Simulation summary

## Mg2Zn2SiN4 (Cmc21)
r2SCAN results
atomic volume: 11 Å^3/atom

## Sr4O6S2 (P1, no. 1)
r2SCAN results
atomic volume: 18 Å^3/atom

## ordered Sr0.6Ca0.4O (C2/m, no. 12)
r2SCAN results
atomic volume: 16 Å^3/atom

## Ni4Co3B3 (P6_3mc, no. 186)
PBEsol results
atomic volume: 9 Å^3/atom

## NiMoO3 (P-1)
r2SCAN+U results
atomic volume: 11 Å^3/atom

## Mg3P2 (P-3m1)
r2SCAN+rVV10 results
atomic volume: 19 Å^3/atom
lab value: Mg3P2 (Pn-3m): volume = 20.75 Å³/atom (diffraction)

## MoNbTi2 (Imm2, no. 44)
r2SCAN results
atomic volume: 17 Å^3/atom

## ZnCO3·5H2O (P2_1/c, no. 14)
r2SCAN+rVV10 results
atomic volume: 8 Å^3/atom

## CsFeP2O7 (cesium iron pyrophosphate) (P2_1/c, no. 14)
r2SCAN+U results
atomic volume: 14 Å^3/atom
lab value: volume = 14.09 Å³/atom (293 K, diffraction)

## Pd3Cu2Te4 (R-3m, no. 166)
r2SCAN+rVV10 results
atomic volume: 21 Å^3/atom

## Ba3P4 (Fdd2, no. 43)
r2SCAN results
atomic volume: 30 Å^3/atom
lab value: volume = 29.74 Å³/atom (diffraction)

## Ti4Y2LaN8 (I4/mmm, no. 139)
r2SCAN results
atomic volume: 13 Å^3/atom

## Sc4C3 (I4/mmm, no. 139)
r2SCAN results
atomic volume: 15 Å^3/atom

## CrN (P-6m2)
r2SCAN results
atomic volume: 8 Å^3/atom
lab value: CrN (Fm-3m): volume = 8.92 Å³/atom (diffraction)

## AgInS2 (P21/m)
r2SCAN results
atomic volume: 23 Å^3/atom
lab value: AgInS2 (R-3m): volume = 19.76 Å³/atom (diffraction)

## RhW3P2 (I-4m2, no. 119), spin-unpolarized
r2SCAN+rVV10 results
atomic volume: 15 Å^3/atom

## TiMo6Se8 (P-1)
r2SCAN results
atomic volume: 21 Å^3/atom

## VYI5 (Cmcm, no. 63)
r2SCAN+U+rVV10 results
atomic volume: 40 Å^3/atom

## Al4Ni3Tc7V7B14 (Amm2, no. 38)
r2SCAN results
atomic volume: 10 Å^3/atom

## Al2C (P2_1/c, no. 14)
r2SCAN results
atomic volume: 13 Å^3/atom

## Cu2V2O7 (Fdd2)
r2SCAN+U results
atomic volume: 13 Å^3/atom
lab value: volume = 12.71 Å³/atom (diffraction)

## ZrGe7 (Pmma, no. 51)
r2SCAN results
atomic volume: 24 Å^3/atom

## TiO4C (Pbca, no. 61)
r2SCAN+rVV10 results
atomic volume: 10 Å^3/atom

## Ga3LuO6 (Aea2, no. 41)
r2SCAN results
atomic volume: 10 Å^3/atom